Simulation summary

Li4CuNBrCl [Imm2] / HSE06 hybrid DFT / calculated minimum direct energy gap 2.422 eV
LuCuOS [P4/nmm], at 5 GPa / DFT (PBEsol) / calculated minimum direct energy gap 1.518 eV
rutile SnO2, under biaxial strain of -0.75% in the (100) plane / GW (G0W0 from PBEsol) / calculated minimum direct energy gap 2.631 eV; vs experiment: unstrained SnO2 (rutile, P42/mnm): band gap 3.7 eV
Hf2ZrSSe5 [Cm], +2% biaxial strain in the (001) plane, other dimensions held / HSE06+D3 / calculated minimum direct energy gap 2.122 eV / strain energy 8.763 meV per atom / half-trace of the in-plane stress tensor (compression negative) 2.655 GPa
Rb2K2BeAsP [R3m], -2% uniaxial strain along [11-20] / HSE06 hybrid DFT / calculated minimum direct energy gap 1.590 eV
scandium gallium aluminum nitride ScGaAlN3 [I4mm], at 7.5 GPa / HSE06 hybrid DFT / calculated minimum direct energy gap 1.938 eV
Cs2PbZnF6 [Fm-3m] / DD-r²SCANH / calculated minimum direct energy gap 8.516 eV
Rb2Ca2SbBi [P4mm] / HISS+SOC / calculated minimum direct energy gap 1.599 eV
zinc-blende BP, uniaxially strained by -1% along [110] / HSE06 hybrid DFT / calculated minimum direct energy gap 4.217 eV / strain energy 1.569 meV per atom / uniaxial stress (tension positive) -4.189 GPa; vs experiment: BP (F-43m): smallest direct gap 4.25 eV (film, photo- and electroreflectance)
RbBTiO4 [F-43m] / DD-r²SCANH / calculated minimum direct energy gap 7.481 eV
Ba2H3Br [P-3m1] / evGW@r²SCAN (remark: doubtful: differences from other cells or methods may come from unequal k-meshes, smearings or other settings) / calculated minimum direct energy gap 4.777 eV
In3Al2P3As2 [Imm2] / TASK / calculated minimum direct energy gap 1.865 eV
ZnMg3S3Se [R3m], using the CdMg3S3Se cell parameters / revM06 / calculated minimum direct energy gap 4.607 eV
GeTiO4 [Cmmm], using the GeSiO4 cell parameters / HSEsol / calculated minimum direct energy gap 3.139 eV
gold aluminum sulfide AuAlS2 [P2/c], uniaxially strained by +0.75% along [001] / DD-PBE0 / calculated minimum direct energy gap 2.188 eV
Zn3Hg3SeTe5 [Pmm2] / HSE06 hybrid DFT / calculated minimum direct energy gap 0.773 eV
scandium aluminum oxide ScAlO3 [R3c] / HSE06 hybrid DFT / calculated minimum direct energy gap 6.814 eV / harmonic mean of the directional hole effective masses 1.032 mₑ
Rb2PdS2 [Immm], +1% uniaxial strain along [100], other dimensions held / PBE0+SOC / calculated minimum direct energy gap 3.509 eV
barium yttrium copper selenide BaYCuSe3 [Cmcm], under biaxial strain of -3% in the (001) plane / r²SCAN-L / calculated minimum direct energy gap 1.289 eV
MgZn4Se2Te3 [I-4m2] / HSE06 hybrid DFT / calculated minimum direct energy gap 2.087 eV
MgHfSe3 [R-3] / PBEsol+SOC / calculated minimum direct energy gap 1.635 eV
barium strontium bismuth sulfide BaSrBi2S5 [Cm], +2.4% [100]/[010] shear strain / DD-r²SCANH / calculated minimum direct energy gap 2.258 eV
InAl3AsSb3 [R3m] / DFT-LDA / calculated minimum direct energy gap 0.572 eV
tetragonal CsAgCl2 / HSE06 hybrid DFT / calculated minimum direct energy gap 3.999 eV